Simulation summary

At the a learned potential, on a structure that the potential relaxed and DFT didn't level, Cu₃Ti₃O₈ (R3̄m) shows a volume by a learned potential, on a structure that it relaxed and DFT didn't of 12.14 Å³ per atom, a formation energy by a learned potential, on a structure that it relaxed and DFT didn't of -2.161 eV per atom and an energy above rivals by a learned potential, on a structure that it relaxed and DFT didn't of 166 meV per atom. According to r²SCAN+U, Ti₂WO₆ (P3̄1m) has a bulk modulus of 235 GPa. At the RPA on RPBE's orbitals, for r²SCAN's lowest face level, Hf₃TiC₄ (Pm3̄m) shows a surface energy by the RPA of 2.07 J/m². At the r²SCAN level, the (121) surface of perovskite SrHfS3 (Pnma) shows a surface energy of 0.70 J/m². According to HSE06, FrMgSb (P6₃/mmc) has a calculated least direct gap of 1.05 eV and a calculated band gap with spin-orbit coupling of 0.84 eV. At the r²SCAN level, Sr₃LaAl₈ (Cmcm) (remark: the magnetic order is undecided) shows a net moment of 0.05 μB per atom. At the r²SCAN level, a (0001) slab of germanium monoarsenide (R3m) (slab: large) shows an adsorption energy of COOH by r2SCAN of -0.39 eV, an adsorption energy of HCOO by r2SCAN of -0.47 eV and an adsorption energy of COOH less that of HCOO by r2SCAN of 0.07 eV. According to r²SCAN, orthorhombic perovskite strontium hafnium oxide (Pnma) has a calculated band gap of 4.78 eV. In the lab, SrHfO3 (Pnma) shows a band gap of 6.1 eV (film, spectroscopic ellipsometry). At the HSE06 level, thallium metaniobate (P4mm) shows a calculated band gap of 2.57 eV. According to DD-RSH-CAM with spin-orbit coupling, BeSiAs2 (Pna21) has a calculated band gap of 1.45 eV. At the r²SCAN+rVV10 level, W2SeS3 (P63/mmc) shows a density of 8.00 g/cm³, an energy above competing phases of 1 meV/atom and a cohesive energy of 5.61 eV/atom. According to r²SCAN, LiMn5N6 (C2/m) has a volume of 8.8 Å³ per atom.